Computed values

| crystal | space group | system | functional | remark | result | measured |
|---|---|---|---|---|---|---|
| C<sub>3</sub>Hf<sub>2</sub>Zr | I4/mmm, #139 | - | LDA | - | density of electronic states g(E) within roughly 0.2 eV on either side of the Fermi level 0.133 states/eV per atom | - |
| zinc-blende CdS | F-43m | -1.2% biaxial strain in the (001) plane | HSE06 | - | calculated bandgap energy 1.84 eV | unstrained CdS (sphalerite, F-43m): band gap = 2.42 eV (298 K) |
| N<sub>2</sub>SiZn | P3m1, #156 | under biaxial strain of -1% in the (0001) plane | PBEsol | - | calculated minimum direct energy gap 0.840 eV | - |
| CoMo<sub>2</sub>Ni | Pmmm, #47 | - | PBEsol | - | calculated bandgap energy 0.00 eV | - |
| AlGaP<sub>2</sub> | P-4m2, #115 | under biaxial strain of -1% in the (001) plane | GFN1-xTB (tight binding) | - | E<sub>strain</sub> 1.450 meV/atom; average of the two in-plane principal stresses (tension taken as positive) -1.079 GPa | - |
| O3-NaRhO2 | R-3m | - | HSE06@PBE | - | calculated bandgap energy 3.04 eV | band gap = 1.8 eV (298 K, UV-vis diffuse reflectance) |
| LaO<sub>3</sub>Y | P3m1, #156 | pressurized to 3 GPa | LDA | doubtful | directionally averaged hole effective mass (harmonic mean) 1.113 m0 | - |
| alpha-CaF<sub>2</sub> | - | pressurized to 4 GPa | PBEsol | without LO-TO splitting | highest optical phonon frequency at Γ 342 cm-1 | CaF2 (fluorite, Fm-3m) at ambient pressure: highest zone-centre phonon = 320 cm⁻¹ (Raman spectroscopy) |